Calculated properties

TaIr, film with its surfaces parallel to the (101) planes, t_film ≈ 11 Å, surface ∥ parent {210}_cubic, outermost Ir → Co / PBEsol / calculated bandgap energy 0.00 eV
RbCaCl3 [#127], (101) slab, 8.7 Å slab / HSE06 / calculated bandgap energy 6.08 eV
Cr2AlC [R3m], (11-20) surface, 5.6 Å film / HISS / calculated bandgap energy 0.00 eV; vs expt.: bulk Cr2AlC (MAX phase, P63/mmc): band gap 0 eV (a metal, no gap)
ThCuPO [#129], (100) slab, 5.8 Å slab / r2SCAN+D4 / calculated bandgap energy 0.00 eV
TiCu2 [#191], (10-10) slab, 14.5 Å slab / HSE06 / calculated bandgap energy 0.00 eV
Ba3Zn4Ge2 [#12], (110) slab, 12.4 Å slab / HISS / calculated bandgap energy 0.00 eV
Pt5PdCu4 [#123] / PBEsol / calculated bandgap energy 0.00 eV
YSnSi [Fdd2] / PBEsol / calculated bandgap energy 0.00 eV
Co2Cu2In2BiSb [Pm] / HSE06 / calculated bandgap energy 0.00 eV
Sr3PbTe4 [#123] / N12-SX / calculated bandgap energy 1.88 eV
Sc4IrCu2Zn [#166] / r2SCAN+D3(BJ)-ATM / calculated bandgap energy 0.00 eV
Ir2Ni, film with its surfaces parallel to the (001) planes, approx. thickness: 12 Å, orientation: {110} (parent cubic basis) / PBEsol / calculated bandgap energy 0.00 eV
beta-KBH4, (100) slab, 4.6 Å slab / HISS / calculated bandgap energy 7.21 eV
In2Ga3P4As [Cm] / LDA / calculated bandgap energy 0.59 eV
Sr2In2O5, (100) film, about 14 Å thick (on the ordered crystal's own axes), with Ba for the outermost Sr / HISS / calculated bandgap energy 3.28 eV
NiWO4 [P21/c], (001) surface, 7.5 Å film / HSEsol (remark: doubtful: the cell's symmetry or starting geometry may have kept it from a lower structure) / calculated bandgap energy 3.12 eV; vs expt.: bulk NiWO4 (monoclinic wolframite, P2/c): band gap 3.0 eV (powder, 300 K, optical absorption)